Computed values

formula, symmetry, case, method, theoretical bandgap energy [eV], lab value
(100)-oriented tetragonal Fe2YGe2 surface, I4/mmm, d_slab = 3.9 Å, DFT-HSE06, 0.0, "bulk Fe2YGe2 (I4/mmm): band gap = 0 eV (a metal, no gap)"